First-principles data

Formula  Symmetry  System  Theory  Result  measured
ordered W0.5Mo0.5C  Pmm2, No. 25  +1.6% strain applied along the [010] axis  DFT (r2SCAN)  lattice constant a 2.826 Å; length of lattice vector b 2.963 Å; unit-cell edge length c 5.024 Å; ρ 11.99 g/cc; nearest-neighbor distance averaged over all atoms 2.197 Å; min. W–1NN distance 2.188 Å  -
ZnSnO2  P4mm, No. 99  under an applied pressure of 6 GPa  rev-vdW-DF2  lattice constant a 3.835 Å; unit-cell edge length c 3.933 Å; ρ 6.203 g/cc; nearest-neighbor distance averaged over all atoms 2.058 Å; min. Sn–1NN distance 2.217 Å; longest Sn–neighbour distance in the first coordination sphere 2.217 Å  -
GeSiO4  P63  at 6 GPa  DFT-PBE  lattice constant a 4.865 Å; unit-cell edge length c 8.866 Å; ρ 3.011 g/cc; nearest-neighbor distance averaged over all atoms 1.632 Å; min. O–1NN distance 1.596 Å; longest O–neighbour distance in the first coordination sphere 1.742 Å  -
MoRe6Co  P-6m2, No. 187  +1% biaxial strain parallel to (11-20)  DFT-PBEsol  lattice constant a 5.478 Å; unit-cell edge length c 4.445 Å; ρ 18.46 g/cc; nearest-neighbor distance averaged over all atoms 2.671 Å; min. Mo–1NN distance 2.701 Å; longest Mo–neighbour distance in the first coordination sphere 2.743 Å  -
RuRh3Co2  C2/m  +1.2% biaxial strain in the (001) plane  DFT-PBEsol  lattice constant a 4.594 Å; length of lattice vector b 7.927 Å; unit-cell edge length c 4.462 Å; ρ 11.47 g/cc; nearest-neighbor distance averaged over all atoms 2.583 Å; min. Ru–1NN distance 2.573 Å  -
MnFe2Al  R-3m  +2% biaxial strain in the (11-20) plane  DFT (LDA)  lattice constant a 3.972 Å; unit-cell edge length c 9.766 Å; ρ 7.347 g/cc; nearest-neighbor distance averaged over all atoms 2.398 Å; min. Fe–1NN distance 2.396 Å; longest Fe–neighbour distance in the first coordination sphere 2.454 Å  -
CuInO2  P4mm, No. 99  under an applied pressure of 8 GPa  DFT-PBE  lattice constant a 3.926 Å; unit-cell edge length c 2.991 Å; ρ 7.580 g/cc; nearest-neighbor distance averaged over all atoms 2.087 Å; min. O–1NN distance 1.963 Å; longest O–neighbour distance in the first coordination sphere 2.461 Å  -
Ba2ZrPbO6  Fm-3m, No. 225  +0.75% biaxial strain parallel to (111)  DFT (r2SCAN)  lattice constant a 8.516 Å; ρ 7.196 g/cc; nearest-neighbor distance averaged over all atoms 2.279 Å; min. Ba–1NN distance 2.995 Å; longest Ba–neighbour distance in the first coordination sphere 3.024 Å; strain perpendicular to the (111) plane -0.551 %  -
MgZnO2  P-4m2  at 12 GPa  DFT-PBEsol  lattice constant a 3.200 Å; unit-cell edge length c 4.282 Å; ρ 4.609 g/cc; nearest-neighbor distance averaged over all atoms 1.921 Å; min. Mg–1NN distance 1.916 Å; longest Mg–neighbour distance in the first coordination sphere 1.916 Å  -
TiSO5  Pnma  -  DFT-PBE  lattice constant a 11.21 Å; length of lattice vector b 5.310 Å; unit-cell edge length c 6.656 Å; ρ 2.681 g/cc; nearest-neighbor distance averaged over all atoms 1.571 Å; min. Ti–1NN distance 1.797 Å  a = 10.953, b = 5.152, c = 6.426 Å (298 K, diffraction, on the paper's own axes); TiSO5 (orthorhombic, Pmn21): density 2.96 g/cm³
Li2FeNi3O8  R-3m, No. 166  +2.25% biaxial strain parallel to (0001)  DFT (LDA)  lattice constant a 5.731 Å; unit-cell edge length c 13.41 Å; ρ 4.880 g/cc; nearest-neighbor distance averaged over all atoms 1.878 Å; min. O–1NN distance 1.865 Å; longest O–neighbour distance in the first coordination sphere 1.948 Å  -
ordered Cs0.5K0.5F  P4/mmm, No. 123  -  DFT-PBEsol  lattice constant a 4.042 Å; unit-cell edge length c 5.694 Å; ρ 3.749 g/cc; nearest-neighbor distance averaged over all atoms 2.847 Å  -
orthorhombic CaCl2  Pnnm, No. 58  +1.2% biaxial strain parallel to (010)  DFT-PBE  lattice constant a 6.478 Å; unit-cell edge length c 4.246 Å  CaCl2 (Pnnm): a = 6.24, c = 4.2 Å (on the paper's own axes)
ordered GeSe0.5Te0.5  P3m1, No. 156  +0.75% strain applied along the [11-20] axis  DFT-PBEsol  lattice constant a 4.043 Å; unit-cell edge length c 20.20 Å; ρ 6.099 g/cc; nearest-neighbor distance averaged over all atoms 2.738 Å; min. Te–1NN distance 2.804 Å; longest Te–neighbour distance in the first coordination sphere 3.100 Å  -
NaGdTi2O6  Pmn21, No. 31  -  PBE+U  lattice constant a 7.666 Å; length of lattice vector b 5.562 Å; unit-cell edge length c 5.388 Å  -
AlB3N4  Pmm2, No. 25  -  PBE+D3(BJ)  lattice constant a 2.639 Å; length of lattice vector b 6.392 Å; unit-cell edge length c 4.707 Å; ρ 2.414 g/cc; nearest-neighbor distance averaged over all atoms 1.499 Å  -
Ti3SiSe8  C2/m, No. 12  -0.8% biaxial strain parallel to (100)  DFT-PBEsol  lattice constant a 11.14 Å; length of lattice vector b 7.073 Å; unit-cell edge length c 6.214 Å; ρ 5.450 g/cc; nearest-neighbor distance averaged over all atoms 2.473 Å; min. Ti–1NN distance 2.465 Å  -
gamma-TiCu  P4/nmm  -3% uniaxial strain along [001]  DFT-PBE  lattice constant a 3.163 Å; unit-cell edge length c 5.744 Å; ρ 6.439 g/cc; nearest-neighbor distance averaged over all atoms 2.610 Å; min. Ti–1NN distance 2.635 Å; longest Ti–neighbour distance in the first coordination sphere 3.163 Å  unstrained TiCu (B11, P4/nmm): a = 3.12, c = 5.92 Å; unstrained TiCu (amorphous): density 6.25 g/cm³
Sr4LaMn5O15  C2/m, No. 12  -  PBE+U  lattice constant a 16.49 Å; length of lattice vector b 5.486 Å; unit-cell edge length c 6.720 Å; lattice angle β of the conventional cell 105.9 degrees  -
SrAl2SnO6  I-42m, No. 121  -  DFT (r2SCAN)  lattice constant a 5.282 Å; unit-cell edge length c 7.402 Å; ρ 5.730 g/cc; nearest-neighbor distance averaged over all atoms 1.981 Å  -
WMo3Se3Te5  Pm  -3% biaxial strain in the (001) plane  r²SCAN+D3(BJ)  lattice constant a 5.907 Å; length of lattice vector b 3.313 Å; unit-cell edge length c 14.15 Å; ρ 8.072 g/cc; nearest-neighbor distance averaged over all atoms 2.636 Å; min. Mo–1NN distance 2.584 Å  -
RuNiAl3  I4mm  at 7.5 GPa  DFT-PBE  lattice constant a 3.046 Å; unit-cell edge length c 13.83 Å; ρ 6.231 g/cc; nearest-neighbor distance averaged over all atoms 2.503 Å; min. Ni–1NN distance 2.463 Å; longest Ni–neighbour distance in the first coordination sphere 3.046 Å  -
CuSn4  Ccce  -2% uniaxial strain along [010]  DFT-PBEsol  lattice constant a 6.324 Å; length of lattice vector b 11.58 Å; unit-cell edge length c 6.321 Å; ρ 7.722 g/cc; nearest-neighbor distance averaged over all atoms 2.746 Å; min. Sn–1NN distance 2.746 Å  -
CoIn3  P42/mnm, No. 136  +1.5% biaxial strain parallel to (001)  DFT-PBEsol  lattice constant a 6.871 Å; unit-cell edge length c 6.903 Å; ρ 8.222 g/cc; nearest-neighbor distance averaged over all atoms 2.599 Å; min. Co–1NN distance 2.595 Å; longest Co–neighbour distance in the first coordination sphere 2.938 Å  unstrained CoIn3 (P42/mnm): a = 6.829, c = 7.094 Å (diffraction)